1. TiHfZn2N4 in Pc, #7: hybrid DFT (HSE06) atomic volume 11.4 Å³/atom
2. Cu2KF6 in Ima2, #46: r2SCAN+rVV10 atomic volume 14.2 Å³/atom
3. HfCrRbF7 in Cmcm, #63: r2SCAN+U atomic volume 15.2 Å³/atom
4. ordered MnSe0.5S0.5 in P-6m2, #187: hybrid DFT (HSE06) atomic volume 18.9 Å³/atom
5. LaF3 in Pm-3m, #221: DFT-PBE atomic volume 25.8 Å³/atom; vs experiment: LaF3 (P-3c1): volume = 13.80 Å³/atom (diffraction)
6. Os2Sc3Si3 in Cmcm, #63: DFT (r2SCAN) atomic volume 16.9 Å³/atom
7. PdKF3 in Pnma, #62: hybrid DFT (HSE06) atomic volume 15.5 Å³/atom
8. Np2CsSe6 in C2/m, #12: r2SCAN+rVV10 atomic volume 30.9 Å³/atom
9. Sn3Rh3Hf2 in P63/mcm, #193: DFT (r2SCAN) atomic volume 19.3 Å³/atom
10. BiGe3Te2 in R-3m, #166: r2SCAN+D4 atomic volume 29.4 Å³/atom
11. SmAsS in Pnma, #62: DFT-PBE atomic volume 22.0 Å³/atom; vs experiment: volume = 21.47 Å³/atom (diffraction)
12. HfYF7 in Cmcm, #63: DFT (r2SCAN) atomic volume 14.7 Å³/atom